Simulation summary

Formula & Space group & System & Theory & Result & observed \\
\hline
GaPO$_4$ & No. 82 & uniaxially strained by +2.4% along [110] & LDA & volume 14 Å³/atom & unstrained GaPO4 (P3121): volume = 12.60 Å³/atom (173 K, diffraction) \\
Hf3SnS8 & - & sheet & HSE06 & calculated smallest direct gap 0.966 eV & - \\
Fe$_9$Mg$_2$Ca$_2$O$_{17}$ & No. 1 & - & r2SCAN & calculated gap between filled and empty bands at the mesh's k-points, which can be wider than the band gap (0 if under 0.1 eV) 0.00 eV & - \\
PbTi2GeO6 & P4mm & - & MACE-MPA-0 (machine-learned potential) & volume 14 Å³/atom & - \\